First-principles data

ordered In$_{0.5}$Ga$_{0.5}$P in Pna2$_{1}$ / r²SCAN / density: 4.48 g/cc / formation energy with respect to competing phases: 17 meV per atom / cohesive energy: 3.44 eV/atom
TlLaMo2O8 in I-4 / r²SCAN / volume: 15 A^3/atom
tungsten sulfide selenide (WSeS) in P$\bar{3}$m1 / Boltzmann equation in r2SCAN+D4 / relative coherence contribution to the lattice thermal conductivity at 300 K (BTE, r2SCAN): 0.00 % / direction-averaged lattice contribution to the thermal conductivity at 300 K from Boltzmann transport theory at the r2SCAN level: 55.04 W/m·K / r2SCAN+vdW average phonon linewidth-to-frequency ratio at 300 K: 0.2 % / minimum over directions of the lattice thermal conductivity κ$_{l}$ at 300 K from r2SCAN Boltzmann transport: 1.86 W/m·K / ratio of the largest to the smallest principal lattice thermal conductivity at 300 K in r2SCAN with van der Waals interactions: 43.9
Rb$_{2}$MnZr$_{3}$O$_{2}$F$_{12}$ in Imm2 / r2SCAN+U+rVV10 (remark: the magnetic order is undecided) / largest local moment: 4.23 μB / magnetization: 0.00 T / lowest energy among non-FM spin configurations, referenced to FM: 0.0 meV per magnetic atom
ordered GeAs$_{0.5}$P$_{0.5}$ in P6$_{3}$mc / r2SCAN+rVV10 / volume: 23 A^3/atom
La$_{3}$Ni in Pnma / GGA-PBEsol / volume: 28 A^3/atom
MgV$_{2}$O$_{4}$ in I4$_{1}$/a / r2SCAN+U, with HSE06's ε∞ / highest Γ-point phonon frequency including LO–TO splitting: 749 1/cm / greatest of the three principal refractive indices: 2.08
Li2AuAlAs2 in I-42d, wavelength: 780, thickness: 2500, diameter: 30, bias: 5, gap: HSE06, bands: semilocal / a photodiode's simulation (drift-diffusion, with HSE06's gap and AMSET on r2SCAN's bands) / photodiode 3 dB bandwidth: 17.07 GHz / photodiode quantum efficiency (QE) at 780 nm: 100 % / efficiency-bandwidth product: 17.07 GHz / saturation current density J$_{sat}$: 2267.5 A/cm²
Cs3BaZrSbTe3 in P21/c, temperature: 300 / r²SCAN / lattice thermal conductivity along the c axis at 300 K (BTE, r2SCAN): 0.18 W/m·K
Gd$_{2}$Ir$_{3}$Zn in R$\bar{3}$m, (10$\bar{1}$7) facet / r²SCAN / γ$_{surf}$: 1.7 J m-2
Ba$_{3}$Nb$_{3}$O$_{6}$(BO$_{3}$)$_{2}$ in P$\bar{6}$2m / r²SCAN / formation energy: -2.9 eV/atom
CrB-type HfAl / r²SCAN / density: 9.09 g/cc / formation energy with respect to competing phases: 20 meV per atom / cohesive energy: 5.43 eV/atom / electronic DOS g(E$_{F}$): 0.51 per eV per atom [observed: density = 8.97 g/cm³ (Bf type, powder, directly measured density)]
CoNi$_{2}$ in Cmcm / r²SCAN / formation energy with respect to competing phases: 13 meV per atom / electronic DOS g(E$_{F}$): 0.84 per eV per atom
CoAuO2 in R-3m, wavelength: 500, thickness: 600, diameter: 10, bias: 0.5, gap: HSE06, bands: semilocal / AMSET (on r2SCAN+U's bands) / electron mobility (μ$_{e}$) in the PD: 305.1 cm² V⁻¹ s⁻¹ / mobility μ$_{p}$ of holes in the photodiode material: 383.2 cm² V⁻¹ s⁻¹
Zr$_{2}$B$_{2}$N in P$\bar{6}$m2 / r²SCAN / volume: 11 A^3/atom
Na2Pt3Sb in R-3m / r²SCAN / volume: 19 A^3/atom
Zn$_{3}$TeS$_{2}$ in Cmc2$_{1}$ / a fit to the RPA's screening (on r2SCAN's bands) / inverse screening radius: 1.25 Å⁻¹
iron gallium telluride (Fe$_{3}$GaTe$_{2}$) in P6$_{3}$/mmc / r²SCAN (remark: the magnetic order is undecided) / largest local moment: 2.84 μB / magnetization: 0.69 T / absolute DOS spin polarization at E$_{F}$: 13 % / lowest energy among non-FM spin configurations, referenced to FM: 0.0 meV per magnetic atom [observed: ordered moment = 1.68 μB (hexagonal layered van der Waals, for Fe, 3 K, vibrating sample magnetometry), saturation moment per atom = 0.8403 μB (single crystal, 3 K, vibrating sample magnetometry)]
platinum monoboride (PtB) in P6$_{3}$/mmc / Meep, on r2SCAN / extinction ratio of the wire grid at 193 nm: 22.2 dB / optical transmission through the wire-grid polarizer (WGP) at 193 nm: 31 %
Mg$_{5}$ZrAg$_{4}$In$_{2}$ in P4/mmm, spin-orbit: if heavy / r²SCAN / line resistivity at 8 nm linewidth and 300 K (square cross-section, r2SCAN with any spin-orbit coupling correction): 22.0 μΩ-cm
spinel LiTi$_{2}$O$_{4}$ in Fd$\bar{3}$m, (3 1 1) facet / r²SCAN / γ$_{surf}$: 1.3 J m-2
ilmenite-type CuVO$_{3}$ in R$\bar{3}$ / r2SCAN's bands fitted to HSE06's (with spin-orbit coupling) / HSE06+SOC band gap of the bands used: 1.70 eV
AgScS$_{2}$ in R$\bar{3}$m / HSE / calculated min. direct gap: 2.99 eV / density: 4.60 g/cc / formation energy with respect to competing phases: 39 meV per atom
BaCaCdSb$_{2}$ in Cmc2$_{1}$ / r2SCAN+rVV10 / calculated bandgap energy: 0.9 eV
Pr$_{23}$Os$_{7}$Tl$_{4}$ in P6$_{3}$mc / GGA-PBEsol / density: 9.29 g/cc / electronic DOS g(E$_{F}$): 0.95 per eV per atom
Ni$_{4}$SiB in P2$_{1}$/m / r²SCAN / volume: 10 A^3/atom
ScSbS$_{3}$ in Pnma, (1 1 0) facet / r²SCAN / γ$_{surf}$: 0.5 J m-2
fluorite-type PtSn$_{2}$, spin-orbit: if heavy / the Boltzmann equation for a metal (on r2SCAN's electron-phonon coupling, with PBEsol's spin-orbit correction) / r2SCAN electron-phonon resistivity at 300 K, SOC-corrected where applicable: 14.53 μΩ-cm / lowest principal value of ρ$_{e}$-ph at 300 K from r2SCAN with any correction for spin-orbit interaction: 14.53 μΩ-cm / maximum-to-minimum directional resistivity ratio from r2SCAN with any spin-orbit coupling correction: 1.00 / electronic mean free path ℓ at T = 300 K from r²SCAN, with any spin–orbit coupling correction included: 11.7 nm / Drude relaxation time at 300 K: 11.5 fs / line resistivity at 8 nm linewidth and 300 K (square cross-section, r2SCAN with any spin-orbit coupling correction): 26.8 μΩ-cm
V6IrSi in Pm-3 / r²SCAN / formation energy: -0.5 eV/atom
TaVMo2 in Fm-3m, spin-orbit: if heavy / the Boltzmann equation for a metal (on r2SCAN's electron-phonon coupling, with PBEsol's spin-orbit correction) / intrinsic (phonon-limited) resistivity ρ at 300 K: 6.19 μΩ-cm / lowest principal value of ρ$_{e}$-ph at 300 K from r2SCAN with any correction for spin-orbit interaction: 6.19 μΩ-cm / maximum-to-minimum directional resistivity ratio from r2SCAN with any spin-orbit coupling correction: 1.00 / electronic mean free path ℓ at T = 300 K from r²SCAN, with any spin–orbit coupling correction included: 11.7 nm / τ$_{Drude}$ (300 K, r2SCAN, SOC-corrected where applicable): 13.8 fs / line resistivity at 8 nm linewidth and 300 K (square cross-section, r2SCAN with any spin-orbit coupling correction): 15.2 μΩ-cm
beta-Y2Si2O7 in C2/m, temperature: 300 / r²SCAN / largest principal value of the r2SCAN BTE lattice thermal conductivity tensor at 300 K: 10.63 W/m·K / direction-averaged phonon thermal conductivity of the isotopically pure crystal at 300 K from the Boltzmann transport equation with r2SCAN: 8.46 W/m·K / fractional four-phonon contribution to the inverse lifetime of heat-carrying phonons at 300 K from Boltzmann transport theory at the r2SCAN level: 14.3 % / mean free path above which phonons carry half of the heat at 300 K (Boltzmann transport, r²SCAN): 39.7 nm / lattice thermal conductivity along the a axis at 300 K from the Boltzmann transport equation with r2SCAN: 10.62 W/m·K / phonon thermal conductivity along b at 300 K from r²SCAN Boltzmann transport calculations: 6.35 W/m·K [observed: thermal conductivity = 5.4 W/(m K) (295 K)]
Dy$_{6}$UO$_{12}$ in P2$_{1}$/c / HSE (remark: 4f levels left out) / calculated bandgap energy: 3.4 eV